DFT results

At the GGA-PBE level, PZT 50/50 (Pb$_{2}$ZrTiO$_{6}$) (space group P4/mmm, No. 123) shows a calculated smallest direct gap of 1.664 eV. At the LDA level, Al1 Ga2 P3 (space group P3m1, No. 156) (uniaxial strain ε = -2% along [0001]) shows a calculated smallest direct gap of 1.654 eV. According to GGA-PBE, yttrium oxide (Y$_{2}$O$_{3}$) (space group R$\bar{3}$c, No. 167) (-0.75% isotropic strain within the (0001) plane) has a calculated smallest direct gap of 4.771 eV. As measured, unstrained Y2O3 (Ia-3) has a band gap of 5.6 eV (approximate). At the GGA-PBEsol level, cadmium zirconate (CdZrO$_{3}$) (space group R3c, No. 161) shows a calculated smallest direct gap of 2.616 eV. According to HSE06@PBE, ferroelectric orthorhombic hafnium oxide (uniaxial strain ε = +0.5% along [100]) has a calculated smallest direct gap of 6.513 eV. Measurements on unstrained HfO2 (phase not stated) find a smallest direct gap of 5.9 eV. According to PW91, Ba2 Hf1 O6 Zr1 (space group P4/mmm, No. 123) (10 GPa) has a calculated smallest direct gap of 3.556 eV. At the HSE level, Ag1 Cs4 Li1 O8 V2 (space group Cm, No. 8) shows a calculated smallest direct gap of 4.737 eV. At the r²SCAN level, NaAgSe (space group P4/nmm) shows a calculated smallest direct gap of 0.546 eV. According to HSE06@PBE, calcium cyanamide (CaCN$_{2}$) (space group R$\bar{3}$m, No. 166) (uniaxial strain ε = +1.2% along [11$\bar{2}$0]) has a calculated smallest direct gap of 5.449 eV. At the r2SCAN+rVV10 level, Br1 P1 Sn1 (space group P3m1, No. 156) (0.5 GPa) shows a calculated smallest direct gap of 1.365 eV. At the LDA level, TiHfO4 (space group F-43m) (on the lattice of GeHfO4) shows a calculated smallest direct gap of 4.417 eV. According to HSE, Hf1 O8 Ti1 Zr2 (space group Pm, No. 6) has a calculated smallest direct gap of 4.595 eV. According to LDA (VWN), a nanosheet of thallium iodide (TlI) (+6% in-plane biaxial strain) has a calculated smallest direct gap of 2.777 eV. According to GGA-PBE, Na4Br3Cl (space group Pm-3m) (on the lattice of Ag4Br3Cl) has a calculated smallest direct gap of 4.536 eV. At the HSE06@PBE level, Sb4S3Se3 (space group P2/m) shows a calculated smallest direct gap of 0.497 eV. Measurements on Sb4S3Se3 (alloy, Pnma) find a band gap of 1.33 eV (nanostructure, optical absorption). At the GGA-PBE level, AgBiSeTe (space group R3m) (+2.4% biaxial strain in the (11-20) plane) shows a calculated smallest direct gap of 0.846 eV. According to PBE0, Al2 Cd2 In1 O8 Sc1 (space group Pm, No. 6) (3 GPa) has a calculated smallest direct gap of 3.871 eV. According to PBE0, As4 Fe1 (space group C2/c, No. 15) (+1.5% isotropic strain within the (100) plane) (remark: doubtful: the step to a band edge, which was taken from another method's bands, may not hold here) has a calculated smallest direct gap of 2.477 eV. At the HSE level, Ge2 Sc2 Te5 (space group P$\bar{3}$m1, No. 164) (-0.5% isotropic strain within the (11$\bar{2}$0) plane) shows a calculated smallest direct gap of 1.065 eV. At the GGA-PBEsol level, thortveitite (scandium disilicate) (space group C2/m, No. 12) ((001) biaxial strain, ε$_{∥}$ = +2%, ε$_{⊥}$ = 0) shows a calculated smallest direct gap of 4.225 eV. At the HSE level, cesium hafnium iodide (Cs$_{2}$HfI$_{6}$) (space group Fm$\bar{3}$m, No. 225) shows a calculated smallest direct gap of 3.189 eV. According to r²SCAN, rock-salt barium selenide (space group Fm$\bar{3}$m, No. 225) (1 GPa) has a calculated smallest direct gap of 2.512 eV. When BaSe (NaCl structure, Fm-3m) at ambient pressure is measured, the smallest direct gap is 3.66 eV (2 K, at X). At the HSE06@PBE level, In1 K1 S2 (space group I$\bar{4}$2d, No. 122) shows a calculated smallest direct gap of 2.896 eV. At the r²SCAN level, Ag1 Li1 Nb1 O6 Ta1 (space group R3, No. 146) (uniaxial strain ε = +2% along [0001]) shows a calculated smallest direct gap of 2.612 eV. At the GGA-PBEsol level, Al2 Mg1 O6 Sn1 (space group R32, No. 155) (4 GPa) shows a calculated smallest direct gap of 1.654 eV. According to PBE+D3(BJ), Sn2PtS5Se (space group P3m1) (-1% uniaxial strain along [0001]) has a calculated smallest direct gap of 1.298 eV. According to HSE06@PBE, Cd2 Te3 Zn1 (space group Cm, No. 8) (+1% axial strain along [001] at fixed cross-section) has a calculated smallest direct gap of 1.257 eV. According to PBE0, Hf3 S1 Se5 (space group P3m1, No. 156) (1 GPa) has a calculated smallest direct gap of 2.654 eV. At the GGA-PBE level, Br4 K1 Sc1 (space group Cmmm, No. 65) shows a calculated smallest direct gap of 2.402 eV. At the GW (G0W0 from PBE) level, Ga1 In3 P4 (space group P$\bar{4}$3m, No. 215) (uniaxial strain ε = -3.6% along [110]) shows a calculated smallest direct gap of 1.242 eV. In the lab, In0.75Ga0.25P (P63mc) shows a band gap of 1.6 eV (nanostructure, 10 K, photoluminescence assigned to band-to-band emission). According to PBE0, Cd2 Mg2 Se3 Te1 (space group R3m, No. 160) has a calculated smallest direct gap of 2.485 eV. According to WC, Mg1 O2 Zn1 (space group R3m, No. 160) has a calculated smallest direct gap of 1.657 eV. When Mg1 O2 Zn1 (alloy, P63mc) is measured, the band gap is 4.5 eV (film).